Simulation summary

PET-OMat-S (machine-learned potential) run on calcium tungsten oxide (I4_1/a, No. 88), -1% biaxial strain in the (001) plane finished: volume = 13.4 Å³ per atom [observed: unstrained CaWO4 (I41/a): volume 13.03 Å³/atom (diffraction)]
MACE-MPA-0 (machine-learned potential) run on NbTi3O8 (C222), +0.5% biaxial strain in the (001) plane finished: volume = 12.4 Å³ per atom
PET-MAD-S 1.6 (machine-learned potential) run on CsKTeCl6 (F-43m, No. 216), +2% uniaxial strain along [110] finished: volume = 31.2 Å³ per atom
MACE-MPA-0 (machine-learned potential) run on Fe3AlH (Pm-3m, No. 221), -0.8% uniaxial strain along [110] finished: volume = 9.8 Å³ per atom
PBE+D3(BJ) run on Al2SeS (P-6m2) finished: volume = 22.9 Å³ per atom
PBEsol run on δ2-molybdenum mononitride, +0.75% uniaxial strain along [0001] finished: volume = 9.8 Å³ per atom [observed: unstrained MoN (P63mc): volume 10.01 Å³/atom (diffraction)]
PBE+U run on LiPd2FeO4 (P4/nmm, No. 129) finished: volume = 12.6 Å³ per atom
SevenNet-l3i5 (machine-learned potential) run on CaZn3O4 (P3m1, No. 156) finished: volume = 13.7 Å³ per atom
PBEsol run on Ba2TiTaO6 (P4/mmm, No. 123), at 12 GPa finished: volume = 12.4 Å³ per atom
PBE run on CdAlInTe4 (I-4, No. 82) finished: volume = 34.9 Å³ per atom
PET-MAD-S 1.6 (machine-learned potential) run on Ta2W2MoN5 (P3m1, No. 156), +0.8% biaxial strain in the (0001) plane finished: volume = 10.5 Å³ per atom
LDA run on Ge2Ga2Te5 (R3m, No. 160), +0.75% biaxial strain in the (0001) plane finished: volume = 26.0 Å³ per atom
PBEsol run on WMo2 (Fmmm), +1.5% uniaxial strain along [001] finished: volume = 15.5 Å³ per atom
MACE-MPA-0 (machine-learned potential) run on hexagonal Laves phase TiFe2, -1% biaxial strain in the (11-20) plane finished: volume = 12.7 Å³ per atom [observed: unstrained TiFe2 (P63/mmc): volume 13.00 Å³/atom (diffraction)]
PBE run on beta-quartz silicon dioxide, +3% biaxial strain in the (10-10) plane finished: volume = 14.4 Å³ per atom [observed: unstrained SiO2 (P6222): volume 13.23 Å³/atom (diffraction)]
PBE run on LiOsSn2O6 (Fm-3m) finished: volume = 12.3 Å³ per atom
PBE run on CaIrO3 (Cmcm) finished: volume = 11.6 Å³ per atom [observed: volume 11.34 Å³/atom (298 K, diffraction)]
EAM (force field) run on gamma-titanium aluminide (P4/mmm, No. 123) finished: volume = 17.4 Å³ per atom
PBEsol run on ordered Hf0.25Ti0.75O2 (Cm, No. 8), -1% biaxial strain in the (100) plane finished: volume = 12.4 Å³ per atom
PET-OMAD-S (machine-learned potential) run on HfTa5C6 (P-3m1, No. 164) finished: volume = 11.1 Å³ per atom
MACE-MPA-0 (machine-learned potential) run on Li3Co2SbO6 (C2/m) finished: volume = 10.1 Å³ per atom
PBEsol run on Ta6PtAl (Pm-3) finished: volume = 17.0 Å³ per atom
MACE-MPA-0 (machine-learned potential) run on RuNi3Si8 (Cmmm, No. 65), -1% biaxial strain in the (001) plane finished: volume = 13.8 Å³ per atom
PBE+D3(BJ) run on edgarbaileyite (Hg6Si2O7) finished: volume = 17.2 Å³ per atom [observed: volume 16.74 Å³/atom (diffraction)]
PBE+D3(BJ) run on Cd2In2O5 (P-3m1, No. 164) finished: volume = 13.4 Å³ per atom
PET-OMat-S (machine-learned potential) run on SnGeSi3 (Cm) finished: volume = 23.8 Å³ per atom
PET-MAD-S 1.6+D3(BJ) (machine-learned potential) run on ordered AlP0.8As0.2 (I-4, No. 82) finished: volume = 20.7 Å³ per atom
AM05 run on ordered PtGe0.25Si0.75 (Cmc2_1, No. 36), +1% biaxial strain in the (001) plane finished: volume = 15.3 Å³ per atom
SevenNet-0 (machine-learned potential) run on Li2Cu3F6 (C2/m, No. 12) finished: volume = 12.1 Å³ per atom
PBEsol run on ordered In0.75Ga0.25N (C2/m, No. 12), +0.8% biaxial strain in the (001) plane finished: volume = 12.0 Å³ per atom
PBE run on W2Mn3Si (P6_3/mmc, No. 194) finished: volume = 12.7 Å³ per atom
PBE run on HfFeAs (Pnma, No. 62) finished: volume = 15.0 Å³ per atom